Simulation summary

crystal	space group	system	method	remark	volume [Å³ per atom]	observed
B1 manganese(II) oxide	-	-	PBEsol	not the ground state	10.2	volume = 10.98 Å³/atom (diffraction)
NNi8	#225	-	SevenNet-l3i5 (machine-learned potential)	-	10.4	-
MgSiZn	#131	1 + 1 superlattice	OFR2	-	18.6	-
Mo2Nb3Ta2	#166	-	PET-OMat-S (machine-learned potential)	-	17.5	-
Ba2Cu3MgSb4	#115	-	r2SCAN	-	25.0	-
AsS2Te	#1	-	PBEsol	-	27.9	-
PtTi2	#139	-	HSE06	-	15.7	-
CuInSSe	#25	1 + 1 superlattice	BEEF-vdW	-	24.2	-
HfS8Sn2Zr	#10	1 + 1 superlattice	r2SCAN+D3(BJ)	-	22.9	-
Ca2CuGeNi3Si	#156	2 + 2 superlattice	SevenNet-0 (machine-learned potential)	-	17.7	-
tetragonal perovskite barium titanate	-	-	r2SCAN	-	12.9	volume = 12.86 Å³/atom (diffraction)
WV4	I4/m	-	PBEsol	-	13.6	-
La2O2STe	#12	4 + 4 superlattice	r2SCAN	-	21.6	-
Cr2InY2	#65	-	r2SCAN	-	21.7	-
BiCaCu	#216	-	r2SCAN+D4	-	24.2	-
CoIrTi8	#11	2 + 2 superlattice	r2SCAN	-	15.7	-
ZrNbVMn	P4/mmm	1 + 1 superlattice	r2SCAN	-	16.1	-
CHfNZr	#187	2 + 2 superlattice	PBEsol	-	12.0	-
MoRuCo	P63/mmc	-	LDA	-	12.5	-
manganese diboride	#191	-	BEEF-vdW	not the ground state	7.6	volume = 7.93 Å³/atom (diffraction)
LiTlCl4	C2/m	-	LDA	-	22.2	-
ZnSiSbAs	I212121	1 + 1 superlattice	HSE06	-	24.5	-
SSeSn4Te2	#166	-	r2SCAN	-	28.9	-
PSnTi2	#194	-	PET-OMat-S (machine-learned potential)	-	18.1	-
Ag2AuCdSc4	#166	-	r2SCAN	-	20.2	-
Au2InSb	#38	-	PET-OMAD-S (machine-learned potential)	-	21.2	-
CuPtSc3	#13	2 + 2 superlattice	PET-MAD-S 1.6 (machine-learned potential)	-	20.1	-
Ba2MgNZn	#123	-	HSE06	-	27.7	-
Al5Co3GeRu3	#65	2 + 2 superlattice	PBEsol	-	12.4	-
Co2Si2Zr	#139	-	PET-OMat-S (machine-learned potential)	-	13.6	-
calcium fluoride	#225	-	AFQMC	-	13.5	volume = 13.58 Å³/atom (diffraction)
HfIrSi	Pnma	-	r2SCAN	-	15.7	-